Simulation summary

Q: What does DD-PBE0 give for α-gallium sesquioxide?
A: The calculated widest gap near the Fermi level is 5.330 eV and the calculated gap between filled and empty levels is 5.330 eV.
Experimentally, it has a band gap of 5.1 eV (α, corundum).

Q: What does r2SCAN give for the V(Ru)⁰ defect in RuFeLaGe2 (space group I-4m2) (cell size N_atoms = 25)?
A: The density of states within about 0.4 eV of the Fermi level is 0.705 states/eV per atom, the spin polarisation near the Fermi level is -21.48 %, the net spin moment of the cell is 9.567 μB and the largest spin moment on one atom is 2.347 μB.

Q: What does r2SCAN give for a neutral Mo vacancy (next to 12 Al) in Mo2CuAl9 (space group P312) (36-atom cell)?
A: The mean outward shift of the defect site's first shell of neighbours is 0.021 Å and the largest shift of a host atom is 0.087 Å.

Q: What does HSE06 give for the (110) surface plane of Sn2InAg (space group P4/mmm) (slab thickness = 11.7 Å) (remark: doubtful: it includes the strain energy of another functional's geometry)?
A: The surface energy is 0.39 J/m2.

Q: What does PBEsol give for the (110) surface plane of TiGeO4 (space group C2/m) (slab thickness = 3.5 Å)?
A: The electron affinity is 4.80 eV.

Task: estimate the r2SCAN+D3(BJ)-ATM result for the Mo(Nb) defect (site 2 of 2) in beta-bismuth orthoniobate (1/4 substitution).
Answer: substitution energy 3.46 eV

Q: What does r2SCAN+D3(BJ) give for a neutral Ta vacancy (site 2 of 2) in Ta2WVS8 (space group P3m1) (36-atom cell) (remark: doubtful)?
A: The net spin moment of the cell is 3.067 μB.

Task: estimate the HSE06 result for the (100) surface of Cs2NbCl4I2 (space group I4/mmm) (7.7 Å film).
Answer: density of states within about 0.2 eV of the Fermi level 0.592 states/eV per atom

Task: estimate the r2SCAN result for Al2CuPt2Ru3 (space group P4/mmm).
Answer: volume 13.8 Å³/atom

Task: estimate the r2SCAN+rVV10 result for the (001) surface plane of NiVGe (space group P21/m) (slab thickness = 20.1 Å).
Answer: density of states within about 0.2 eV of the Fermi level 0.656 states/eV per atom

Task: estimate the PBEsol result for MgCd3SeTe3 (space group Cm) (remark: doubtful: it relaxed to a cell whose proportions differ from the given one's by over 8%).
Answer: volume 32.4 Å³/atom

Q: What does PBEsol+DMFT give for the (100) surface of GdTiO3 (space group Pnma) (8.4 Å film)?
A: The largest lasting moment of a d shell in the paramagnet is 0.857 μB and the largest instantaneous moment of a d shell is 1.351 μB.

Task: estimate the r2SCAN result for the Pb(Mn) defect in L12 Ni3Mn (space group Pm-3m) (1/8 substitution).
Answer: density of states within about 0.4 eV of the Fermi level 0.605 states/eV per atom, spin polarisation near the Fermi level -32.68 %, net spin moment of the cell 39.57 μB and largest spin moment on one atom 3.678 μB

Task: estimate the HSE06 result for the As(O) defect (next to 1 Sn) in K2NiF4-type dibarium stannate (1/20 substitution) (remark: doubtful: the run may have ended in a false, metastable or unconverged electronic or spin state).
Answer: calculated widest gap near the Fermi level 2.042 eV and calculated gap between filled and empty levels 0.000 eV

Task: estimate the HISS result for the (11-20) surface plane of ZrHf3C2N2 (space group R3m) (slab thickness = 6.5 Å).
Answer: density of states within about 0.2 eV of the Fermi level 0.379 states/eV per atom

Q: What does SOGGA give for the (110) surface of WCo2Al (space group P4/mmm) (3.8 Å film)?
A: The density of states within about 0.2 eV of the Fermi level is 1.002 states/eV per atom.

Task: estimate the r2SCAN0 result for CdKRbSi (space group Amm2).
Answer: calculated band gap 1.15 eV

Q: What does HISS give for Se substituting for Zn in Zn3N2 (space group Ia-3) (1 in 24)?
A: The calculated widest gap near the Fermi level is 1.545 eV and the calculated gap between filled and empty levels is 1.545 eV.
Experiment gives Zn3N2 (cubic anti-bixbyite, Ia-3) a band gap of 1.15 eV (film, optical transmittance and reflectance).

Task: estimate the r2SCAN+D3(BJ) result for a sheet of Hf2ZrS4Se2 (space group C2) (3 layers).
Answer: hole mass (harmonic mean over directions) 0.273 m_e

Q: What does optPBE-vdW give for the (100) surface plane of Ag7Pd5 (space group C2/m) (slab thickness = 19.3 Å)?
A: The work function is 5.05 eV.

Task: estimate the HSE06 result for the V(Sc)⁰ defect (13-fold site) in Sc4CSe3 (space group Cmmm) (32-site supercell, all Δμ = 0 relative to the elemental phases) (remark: doubtful: it includes the strain energy of another functional's geometry).
Answer: defect formation energy 2.98 eV

Q: What does LDA give for the B(i)⁰ defect in Sn3RhLa (space group I4mm) (25-site supercell, all Δμ = 0 relative to the elemental phases) (remark: doubtful: it includes the strain energy of another functional's geometry)?
A: The defect formation energy is 1.84 eV.

Task: estimate the MS0 result for the V(Zr)⁰ defect (site 3 of 3) in AlRu6Zr5 (space group Immm) (24-site supercell, all Δμ = 0 relative to the elemental phases) (remark: doubtful: it includes the strain energy of another functional's geometry).
Answer: defect formation energy 5.19 eV

Q: What does HSE06 give for the (110) surface plane of ordered Sr0.8Ca0.2O (space group I4/m) (slab thickness = 5.6 Å)?
A: The surface energy is 0.95 J/m2.